Calculated properties

Task: estimate the PET-MAD-S 1.6 (machine-learned potential) result for Ag2Li3F5 (I4/mmm) (at 1.5 GPa) (remark: doubtful: it relaxed to a cell whose proportions differ from the given one's by over 8%).
Answer: atomic volume 10.6 Å^3/atom

Q: What does PET-OMAD-S+D3(BJ) (machine-learned potential) give for ordered In0.25Ga0.75Se0.75S0.25 (P3m1) (ε_biax = +0.75% in the (0001) plane)?
A: The atomic volume is 23.4 Å^3/atom.

Q: What does PBE give for Ca2SrF6 (P-3m1) (ε_biax = -3.6% in the (0001) plane)?
A: The atomic volume is 14.4 Å^3/atom.

Q: What does PBE+D3(BJ) give for Li2ClF (P4/mmm) (+1.5% uniaxial strain along [100])?
A: The atomic volume is 12.7 Å^3/atom.

Task: estimate the PBE result for A15 PbV3 (uniaxial strain ε = +1.6% along [111]).
Answer: atomic volume 15.8 Å^3/atom
Measurements on unstrained PbV3 (Pm-3n) find a volume of 15.04 Å³/atom (diffraction).

Task: estimate the PET-OMAD-S (machine-learned potential) result for ordered Sn0.75Si0.25C (P-43m) (ε_biax = -0.75% in the (001) plane).
Answer: atomic volume 14.2 Å^3/atom

Q: What does PBEsol give for Zn2MgS2Se (P3m1)?
A: The atomic volume is 21.4 Å^3/atom.

Q: What does LDA give for Pb4AsTe2Br (P1) (Cm ordered phase)?
A: The atomic volume is 30.2 Å^3/atom.